Calculated properties

- tetragonal Co3Rh4Be3 (#123), double counting: fixed, bands: pbesol, kelvin: 600: PBEsol+DMFT at 600 K with a fixed double counting, paramagnetic paramagnet's gap by DMFT 0.0 eV, mass enhancement by DMFT 2.97, electronic heat capacity coefficient γ by DMFT, per formula unit 138.6 mJ/(mol K²), paramagnet's largest lasting local moment along one axis by DMFT 1.18 μB, largest instantaneous local moment along one axis by DMFT 1.78 μB
- trigonal W3SiN5 (#149): DFT-r2SCAN volume 10 Å³/atom
- cubic Lu(BH4)3 (#226): DFT-r2SCAN shear modulus 22 GPa, Young's modulus 54 GPa
- CdSn2As2 (R-3m): r2SCAN+rVV10 volume 24 Å³/atom
- trigonal ScMoO2 (#147): DFT-r2SCAN magnetic moment 0.0 μB/atom
- orthorhombic Hf3Zn11 (#71), (012) surface: DFT-r2SCAN surface energy 1.5 J/m2
- trigonal Mn2Co3Ir (#164): DFT-r2SCAN density 10.62 g/cm³, energy above competing phases 44 meV/atom, cohesive energy 4.82 eV/atom, states at Fermi level 0.20 per eV per atom
- tetragonal CuBeTiPN4 (#82): DFT-HSE06 calculated band gap 2.7 eV
- NiMo2O7 (I41/amd): r2SCAN+U+rVV10 formation energy -1.5 eV/atom
- Ta6Co6Al (R-3m): DFT-r2SCAN formation energy -0.2 eV/atom
- SrLa2MnO6 (Pnma): r2SCAN+U volume 14 Å³/atom
- monoclinic Co2Ru5 (#8): DFT-r2SCAN largest atomic moment 2.02 μB, size of the spin polarisation at Fermi level 20 %
- hexagonal Sr3MnSbF5 (#186): r2SCAN+U volume 20 Å³/atom
- tetragonal FeScGaAlN4 (#139): DFT-r2SCAN calculated least direct gap 0.16 eV
- trigonal Tl3Mg2OsO9 (#165): DFT-HSE06 volume 12 Å³/atom
- tetragonal BaLaTiS4 (#129): DFT-HSE06 volume 26 Å³/atom
- CoMnS2 (R3m): DFT-r2SCAN density 3.79 g/cm³, energy above competing phases 21 meV/atom, cohesive energy 4.26 eV/atom
- trigonal Ba3MnTa2O9 (#164): r2SCAN+U bulk modulus 147 GPa
- monoclinic Mg2Ti(CN2)N2 (#6), spin polarization neglected: r2SCAN+rVV10 density 3.38 g/cm³, cohesive energy 5.59 eV/atom
- orthorhombic BaSrIn2Se5 (#61): DFT-r2SCAN formation energy -1.5 eV/atom
- tetragonal BaIrGe3 (#107), (103) surface: DFT-r2SCAN surface energy 0.9 J/m2
- willemite-II Si3N4, compare: structure: RPBE volume in RPBE 9.92 Å³ per atom, formation energy in RPBE -0.777 eV per atom [measured: Si3N4 (P63): formation enthalpy = -828 kJ/mol (powder, 298.15 K, fluorine combustion calorimetry); Si3N4 (P63/m): volume = 10.39 Å³/atom (150 K, diffraction)]
- monoclinic RuAu3P3 (#11): r2SCAN+rVV10 density 11.37 g/cm³, energy above competing phases 80 meV/atom, cohesive energy 4.38 eV/atom, states at Fermi level 0.23 per eV per atom
- hexagonal Zr2Fe3Al (#194): DFT-PBEsol shear modulus 83 GPa, Young's modulus 213 GPa